DFT results

Experiment gives Cu (Fm-3m) a volume of 11.58 Å³/atom (diffraction). We ran GGA-PBEsol on hcp Cu (P63/mmc) and found that its volume is 11 Å³/atom.
We ran r²SCAN on InGaSbAs (P4/nmm) and found that its frequency of the highest optical mode at Γ in the computed cell is 172.3 1/cm.
When Pb2Sn2SSe3 (Pmm2) (+1.5% uniaxial strain along [010]) is calculated with r²SCAN+SOC, the volume is 28 Å³/atom.
When Ti4Mo3Rh (Pmmm) is calculated with r²SCAN, the density of states within about 0.2 eV of the Fermi energy is 1.153 states/eV per atom.
We ran r²SCAN on SiO2 (P21/c) (+0.75% biaxial strain in the (100) plane) and found that its energy difference ΔE with respect to the unstrained lattice is -0.397 meV/atom and its ⟨σ_∥⟩ (tension positive) is 0.478 GPa.
When NaBaCaAgBr6 (R3) is calculated with DSH, the calculated band-gap energy is 6.2 eV.
We ran MS2 on KLiSnS2 (C2/m) (remark: doubtful: it includes the strain energy of another functional's geometry) and found that its formation energy from the elements is -1.0 eV/atom.
When CdGaAsSe (R3m) is calculated with GGA-PBEsol, the volume is 25 Å³/atom.